formula  symmetry  system  theory  remark  result  experiment
rock-salt RbF  Fm-3m  S substituting for F, 1 in 16  DFT-PBEsol  -  cell length a 5.689 Å; average distance from the dopant site to its 6 nearest neighbors 3.058 Å; relative variation of the volume per atom 4.352 %  -
hexagonal lanthanum(III) oxide  P-3m1, no. 164  -  WC  doubtful: it includes the strain energy of another functional's geometry  formation energy from the elements -3.6 eV per atom  formation enthalpy = -1793.7 kJ/mol (A-type, 298 K)
MgCd3O4  P-43m, no. 215  -  DFT-PBEsol  -  mass density 5.917 g/cc; mean NN distance 2.061 Å; cell length a 4.925 Å; average distance from Cd to its 4 nearest neighbors 2.186 Å; average distance from Mg to its 4 nearest neighbors 1.986 Å  -
HfZrTi2O8  P2  neutral O vacancy (site 1 of 4), 24-atom cell, from the pure elements  DFT-PBEsol  -  ΔE_f 6.0 eV  -
InGaSe2  R3m, no. 160  two-dimensional (2D) nanosheet, 4 ML  DFT (LDA)  -  cleavage energy 0.2 J/m^2  -
half-Heusler HfNiSn  F-43m  In substituting for Sn, 1 in 8  RPBE  -  calculated maximum bandgap in the neighbourhood of the Fermi energy 0.424 eV; calculated E_LUMO − E_HOMO 0.000 eV  HfNiSn (F-43m): band gap = 0.49 eV (roughly, above 200 K, from the activation of conduction, on a single crystal)
Ni2Al5  P63/mmc, no. 194  platinum replacing nickel (Pt(Ni)) (9-fold site), 1 in every 8 substituted  SevenNet-l3i5 (machine-learned potential)  -  substitution energy -0.8 eV  -
HfSn2Se6  C2/m, no. 12  two-dimensional (2D) nanosheet, layer count 1  PBE+D3(BJ)  -  calculated lowest direct bandgap 0.847 eV  -
CaLaSn  P63/mmc, no. 194  neutral vacant calcium site (Va(Ca)), 36 atoms per supercell, pure elements as reference  DFT-r2SCAN  -  ΔE_f 0.7 eV  -
HfZr2TiN4  P2/m, no. 10  sulfur replacing nitrogen (S(N)) (next to 2 Hf, 1 Ti and 3 Zr), 25% S substitution  DFT-PBEsol  -  electronic DOS in a window of about ±0.4 eV centered on the Fermi energy 0.355 states/eV per atom  -
FeNiSi  Cmcm, no. 63  -  DFT-PBEsol  not the ground state  formation energy from the elements -0.4 eV per atom  -
(110)-oriented YScN2 surface  P4/mmm, no. 123  14.2 Å thick film  DFT-PBE  -  ionization potential (IP) 3.2 eV  -